Computed values

Hg6S5Se (P3m1)
functional: DFT (PBEsol)
mean atomic volume: 26.1 Å3/atom

beta-tin(IV) nitride
functional: DFT (LDA)
remark: doubtful: it includes the strain energy of another functional's geometry
formation energy per atom: 0.05 eV atom⁻¹

rhombohedral molybdenum(IV) sulfide
functional: DFT (LDA)
theoretical band-gap energy: 0.68 eV

In2SbBr, two-dimensional structure
functional: vdW-DF-C09
remark: doubtful
ionization potential (IP): 4.13 eV

Li8GeO6 (R-3), -0.8% biaxial strain in the (0001) plane
functional: DFT (PBEsol)
lattice parameter a: 5.289 Å
length of lattice vector c: 14.76 Å
density: 3.123 g/cc
average distance from each atom to its closest neighbor: 1.903 Å
smallest first-neighbour distance of germanium: 1.952 Å
maximum first-shell Ge–neighbour separation r_max: 1.952 Å

CoCu (P63/mmc)
functional: SevenNet-0 (machine-learned potential)
bulk modulus: 149 GPa

ReMoSSe3 (#156), at 2 GPa
functional: PBE+D3(BJ)
mean atomic volume: 18.2 Å3/atom

Re2AuNaO8 (#82), at 3 GPa
functional: DFT (PBEsol)
remark: doubtful
directionally averaged hole effective mass (harmonic mean): 3.913 m0

Tl3AsS3 (#160), at 1.5 GPa
functional: PET-OMAD-S (machine-learned potential)
mean atomic volume: 24.3 Å3/atom
experiment: Tl3AsS3 (R3m) at ambient pressure: volume 26.41 Å³/atom (diffraction)

Hf2Ti2S4TeSe3, sheet, +1.5% uniaxial strain along a shortest lattice vector
functional: revPBE
remark: doubtful
CBM depth below vacuum: 5.24 eV

Ru3TiO8 (#10), -3% (001) biaxial strain, out-of-plane dimension fixed
functional: r²SCAN+D3(BJ)
electronic DOS in a window of about ±0.4 eV centered on the Fermi energy: 0.537 states/eV per atom

PdNi (#166)
functional: DFT (r2SCAN)
net magnetization: 0.56 μB/atom

zinc-blende cadmium(II) sulfide, +1.5% (111) biaxial strain, out-of-plane dimension fixed
functional: GW (G0W0@PBE)
theoretical band-gap energy: 1.81 eV
experiment: unstrained CdS (sphalerite, F-43m): band gap 2.42 eV (298 K)

K2NiF4-type CoLa2O4
functional: DFT (PBE)
mean atomic volume: 13.4 Å3/atom
experiment: CoLa2O4 (Cmce): volume 13.50 Å³/atom (diffraction)

Sn4SSe5Te2 (#156)
functional: PBE+D3
electronic DOS in a window of about ±0.4 eV centered on the Fermi energy: 0.270 states/eV per atom

Mo4IrPt3 (Pmm2), -2.25% biaxial strain in the (001) plane
functional: DFT (LDA)
lattice parameter a: 2.647 Å
unit-cell parameter b: 4.307 Å
length of lattice vector c: 9.853 Å
density: 17.17 g/cc
average distance from each atom to its closest neighbor: 2.647 Å
smallest first-neighbour distance of molybdenum: 2.647 Å

SnTa3S6 (#193), -2.4% (11-20) biaxial strain, out-of-plane dimension fixed
functional: DFT (PBEsol)
remark: doubtful
electronic DOS in a window of about ±0.4 eV centered on the Fermi energy: 0.256 states/eV per atom

Sn3STe2 (#164)
functional: DFT (PBE)
C44: 41.81 GPa
polycrystalline Poisson's ratio ν (Hill average): 0.246
longitudinal sound speed in the polycrystalline material: 3.666 km s⁻¹
aggregate shear-wave velocity V_S: 2.126 km s⁻¹
Debye temperature Θ_D from the average sound velocity: 226.0 K

ordered Hf0.5Zr0.5O2 (#7), under uniaxial strain of +2% in the [010] direction
functional: GW (G0W0@PBE)
theoretical minimum direct band gap: 5.754 eV

Mo4SSeTe6 (#156), (0001) biaxial strain, ε = +0.8%
functional: r²SCAN+rVV10
E_strain: 1.514 meV atom⁻¹
average in-plane stress (σ_xx + σ_yy)/2 (tensile > 0): 1.336 GPa

lead dichloride (PbCl2) (#225), uniaxial strain ∥ [110]: +3%, transverse dimensions constant
functional: hybrid DFT (HSE06)
theoretical minimum direct band gap: 5.020 eV
experiment: PbCl2 (Pnma): band gap 4.86 eV (probably a direct gap, at an unstated temperature, from optical spectra, on microcrystals embedded in NaCl)

YScGaN3 (P3m1)
functional: GW (G0W0@PBE)
theoretical band-gap energy: 1.58 eV

ZnAuNaO2 (#107), at 7.5 GPa
functional: RPBE
electronic DOS in a window of about ±0.2 eV centered on the Fermi energy: 0.142 states/eV per atom

In4AuNi7 (#187), at 12 GPa
functional: DFT (PBE)
electronic DOS in a window of about ±0.4 eV centered on the Fermi energy: 0.621 states/eV per atom